Task: estimate the PW91 result for Ta<sub>2</sub>O<sub>5</sub> (Pmm2).
Answer: calculated E<sub>gap</sub> 1.95 eV
Experiment gives Ta2O5 (phase not stated) a band gap of 3.9 eV.

Q: What does HSE06 give for HfAsI (P3m1)?
A: The calculated E<sub>gap</sub> is 2.01 eV.

Q: What does PBEsol give for wurtzite CdTe (P6<sub>3</sub>mc)?
A: The calculated E<sub>gap</sub> is 0.71 eV.
Experimentally, CdTe (P63mc) has a band gap of 1.47 eV (film, UV-Vis absorption).

Q: What does HSEsol give for ordered InP<sub>0.25</sub>As<sub>0.75</sub> (Cmm2) (+3.6% (100) biaxial strain) (remark: doubtful: the step to a band edge, which was taken from another method's bands, may not hold here)?
A: The calculated E<sub>gap</sub> is 0.00 eV.

Task: estimate the LAK result for AgInPCl (P3m1) (+1.5% biaxial strain in the (10-10) plane).
Answer: calculated E<sub>gap</sub> 1.35 eV

Q: What does HSEsol give for 2H-CuInO<sub>2</sub> (-2% (0001) biaxial strain)?
A: The calculated E<sub>gap</sub> is 1.71 eV.

Task: estimate the r2SCAN+SOC result for Cs3P (Fm-3m) (at 2 GPa).
Answer: calculated E<sub>gap</sub> 1.02 eV

Task: estimate the HSE06@PBE result for Cd2SSe (P3m1) (-0.75% uniaxial strain along [0001]).
Answer: calculated E<sub>gap</sub> 1.50 eV

Q: What does HSEsol give for Sc<sub>2</sub>InN<sub>3</sub> (Immm) (at a pressure of 4 GPa)?
A: The calculated E<sub>gap</sub> is 2.18 eV.

Q: What does AM05 give for rutile SnO<sub>2</sub> (P4<sub>2</sub>/mnm) (applied [100]–[001] shear of +3.6%)?
A: The calculated E<sub>gap</sub> is 0.32 eV.
When unstrained SnO2 (P42/mnm) is measured, the band gap is 3.62 eV (300 K).

Q: What does PBE give for GaPb3 (P63/mmc) (+2% biaxial strain in the (0001) plane)?
A: The calculated E<sub>gap</sub> is 0.00 eV.

Q: What does LDA give for LuGaO<sub>3</sub> (C2/m)?
A: The calculated E<sub>gap</sub> is 2.82 eV.

Q: What does r2SCAN+rVV10 give for GaB3N2As2 (P3m1)?
A: The calculated E<sub>gap</sub> is 0.00 eV.

Q: What does LDA give for Ba<sub>2</sub>InSbS<sub>5</sub> (Cmc2<sub>1</sub>)?
A: The calculated E<sub>gap</sub> is 0.98 eV.

Q: What does PBEsol give for CsMoO<sub>3</sub> (Pm-3m)?
A: The calculated E<sub>gap</sub> is 0.00 eV.

Task: estimate the WC result for ordered In<sub>0.5</sub>Ga<sub>1.5</sub>O<sub>3</sub> (Cm).
Answer: calculated E<sub>gap</sub> 1.24 eV
When In0.5Ga1.5O3 (alloy, monoclinic beta-Ga2O3 type (dominant), C2/m) is measured, the band gap is 4.55 eV (film).

Q: What does HSE06@PBE give for Mg<sub>6</sub>SeTe<sub>5</sub> (Cmmm)?
A: The calculated E<sub>gap</sub> is 1.18 eV.

Task: estimate the PBEsol result for Li<sub>3</sub>Hf<sub>2</sub>Ir<sub>3</sub>B (R3m).
Answer: calculated E<sub>gap</sub> 0.00 eV

Q: What does PBE give for Ga5BAs6 (P3m1) (-1.5% biaxial strain in the (10-10) plane)?
A: The calculated E<sub>gap</sub> is 0.00 eV.

Q: What does r2SCAN give for HfTi<sub>2</sub>Mo<sub>3</sub>N<sub>6</sub> (P3m1) (+1.6% (0001) biaxial strain)?
A: The calculated E<sub>gap</sub> is 0.00 eV.

Q: What does HSE06 give for Li<sub>2</sub>NiH<sub>4</sub> (I4/mmm)?
A: The calculated E<sub>gap</sub> is 1.89 eV.

Task: estimate the PBEsol result for PdPtTe<sub>2</sub> (P-3m1) (uniaxial strain ε = +2.4% along [1-100]).
Answer: calculated E<sub>gap</sub> 0.00 eV

Q: What does PBEsol give for Ge<sub>2</sub>Ga<sub>2</sub>Te<sub>5</sub> (P-3m1) (+0.8% (0001) biaxial strain)?
A: The calculated E<sub>gap</sub> is 0.00 eV.

Task: estimate the HSE06@PBE result for zinc-blende AlP (F-43m) (on the lattice of GaP).
Answer: calculated E<sub>gap</sub> 2.35 eV
In experiments on unstrained AlP (zincblende, F-43m), the band gap is 2.45 eV (298 K, indirect).

Q: What does AM05 give for Pb2HfTiO6 (R3m)?
A: The calculated E<sub>gap</sub> is 2.60 eV.

Task: estimate the PBE0@PBE result for Li<sub>2</sub>NbBiO<sub>6</sub> (R-3) (uniaxial strain ε = +1.5% along [0001]).
Answer: calculated E<sub>gap</sub> 3.60 eV

Q: What does r2SCAN+rVV10 give for W2SSe2Te (P3m1) (P3m1 order with 22% unlike pairs) (remark: doubtful: a label or description may not fit the structure that was computed)?
A: The calculated E<sub>gap</sub> is 0.61 eV.

Task: estimate the LDA result for Ga<sub>2</sub>NCl (P-6m2).
Answer: calculated E<sub>gap</sub> 0.24 eV

Q: What does SCAN give for LuAlO<sub>3</sub> (Imma) (applied [100]–[010] shear of +4.5%)?
A: The calculated E<sub>gap</sub> is 5.21 eV.

Task: estimate the LDA result for KLaZr2O6 (P4/mmm).
Answer: calculated E<sub>gap</sub> 3.06 eV

Q: What does LDA give for Sr<sub>2</sub>RuTiO<sub>6</sub> (P4/mmm) (+1.6% (001) biaxial strain)?
A: The calculated E<sub>gap</sub> is 0.00 eV.

Q: What does HSE06@PBE give for ordered Hf<sub>0.5</sub>Zr<sub>0.5</sub>Si<sub>0.5</sub>Ge<sub>0.5</sub>O<sub>4</sub> (I-4m2)?
A: The calculated E<sub>gap</sub> is 6.65 eV.